DFT results

HSE06@PBE run on Ga4AlP5 (Imm2) finished: calculated smallest direct gap = 2.427 eV
HSE06@PBE run on indium monoselenide (Pnnm) finished: calculated smallest direct gap = 1.658 eV; vs observed: InSe (layered): smallest direct gap = 1.42 eV (optical)
HSE06@PBE run on wurtzite tin carbide finished: calculated smallest direct gap = 1.781 eV
DFT-LDA run on (11-20)-oriented Al2PAs surface (P3m1), slab thickness = 7.8 Å finished: calculated smallest direct gap = 1.728 eV
WC run on (11-20)-oriented MgHgSeTe surface (R3m), slab thickness = 8.9 Å finished: calculated smallest direct gap = 1.469 eV
HSE06@PBE run on open-framework silicon (Si24) (Cmcm), (001) surface, 6.4 Å film with H-terminated surfaces finished: calculated smallest direct gap = 1.395 eV; vs observed: bulk Si (Cmcm): smallest direct gap = 1.51 eV (single crystal, optical absorption)
PBE0@PBE run on (10-10)-oriented CsNiCl3-type caesium cadmium bromide surface, slab thickness = 13.2 Å finished: calculated smallest direct gap = 4.946 eV; vs observed: bulk CsCdBr3 (P63/mmc): optical gap = 4.1 eV (experimental value quoted from earlier work)
HSE06@PBE run on zirconium dioxide, thin (100)-oriented layer, around 8 angstroms thick, outermost oxygen swapped out for sulfur finished: calculated smallest direct gap = 3.126 eV
HSE03 run on (11-20)-oriented Al5P3As2 surface (R3m), slab thickness = 5.9 Å finished: calculated smallest direct gap = 0.819 eV
HSE06 hybrid DFT run on (11-20)-oriented wurtzite zinc sulphide surface, slab thickness = 5.7 Å finished: calculated smallest direct gap = 4.029 eV; vs observed: bulk ZnS (2H, P63mc): band gap = 3.91 eV (2 K, gap at Gamma)
DFT-LDA run on Mg2AsI (R3m), (11-20) surface, 4.4 Å film finished: calculated smallest direct gap = 2.034 eV
r2SCAN meta-GGA run on (11-20)-oriented beta-potassium bismuth sulfide surface, slab thickness = 10.4 Å finished: calculated smallest direct gap = 1.439 eV; vs observed: bulk KBiS2 (alloy, Fm-3m): band gap = 1.23 eV (diffuse reflectance)
DFT (PBE) run on (11-20)-oriented SnGe2SeTe2 surface (P3m1), slab thickness = 4.1 Å finished: calculated smallest direct gap = 0.764 eV
DFT (PBEsol) run on CdInAlO4 (R3m), (11-20) surface, 5.0 Å film finished: calculated smallest direct gap = 1.066 eV
DFT (PBEsol) run on Si2Ge2H, ultrathin sheet, Cl-terminated in place of the outermost H finished: calculated smallest direct gap = 0.454 eV
DFT-LDA run on herzenbergite (tin(II) sulfide), (110) surface, slab thickness = 5.7 Å finished: calculated smallest direct gap = 1.071 eV; vs observed: bulk SnS (alpha-SnS, orthorhombic Pnma): smallest direct gap = 1.3 eV (single crystal, 300 K, spectroscopic ellipsometry)
DFT (PBE) run on (100)-oriented In2AlSb3 surface (I-4m2), slab thickness = 9.2 Å finished: calculated smallest direct gap = 0.768 eV
LDA (VWN) run on cadmium(II) chloride (R-3m), ultrathin sheet, 3 layers thick finished: calculated smallest direct gap = 3.404 eV; vs observed: bulk CdCl2 (R-3m): band gap = 6.4 eV (single crystal, near-normal-incidence reflectance)
PW91 run on (010)-oriented Ge5Si surface (Imm2), 12.1 Å film with H-terminated surfaces finished: calculated smallest direct gap = 0.965 eV
HSE06@PBE run on Li3LaCSe (P3m1) finished: calculated smallest direct gap = 2.727 eV
DFT-LDA run on MgTe, (10-10) film, about 7 Å thick, with Se for the outermost Te finished: calculated smallest direct gap = 1.441 eV
DFT (PBE) run on (11-20)-oriented In2GaAl2As5 surface (R3m), slab thickness = 4.2 Å finished: calculated smallest direct gap = 1.803 eV
PBE0@PBE run on InBPSb (P3m1) finished: calculated smallest direct gap = 1.800 eV
HSE06@PBE run on gamma-gallium(II) selenide (R3m), ultrathin sheet, 3 layers thick finished: calculated smallest direct gap = 2.143 eV; vs observed: GaSe (R3m): band gap = 3.5 eV (film, doped, 1 layer, 77 K, Scanning tunnelling spectroscopy)
HSE06 hybrid DFT run on Cd2ZnTe3 (I-4m2) finished: calculated smallest direct gap = 1.743 eV
PBEsol+D3(BJ) run on (11-20)-oriented AgBiPI surface (R3m), slab thickness = 8.1 Å finished: calculated smallest direct gap = 1.042 eV
PBE0@PBE run on (001)-oriented LiBeAs surface (P4/nmm), slab thickness = 18.2 Å finished: calculated smallest direct gap = 2.416 eV
WC run on (11-20)-oriented wurtzite gallium(III) arsenide surface, slab thickness = 4.0 Å finished: calculated smallest direct gap = 1.811 eV; vs observed: bulk GaAs (zincblende, F-43m): band gap = 1.42 eV (298 K)
HSE06@PBE run on NaSbSeTe (R3m) finished: calculated smallest direct gap = 1.718 eV
r²SCAN+D3(BJ) run on InGaN2 (Cm) finished: calculated smallest direct gap = 0.830 eV; vs observed: In0.5Ga0.5N (alloy, wurtzite, P63mc): band gap = 1.75 eV (film, 295 K, optical absorption)
HSE06@PBE run on (010)-oriented tantala surface (Pmmn), slab thickness = 13.1 Å finished: calculated smallest direct gap = 3.897 eV; vs observed: bulk Ta2O5 (Amm2): band gap = 4.0 eV (powder, diffuse reflectance)
HSE06@PBE run on WMoS3Se (Cm) finished: calculated smallest direct gap = 2.014 eV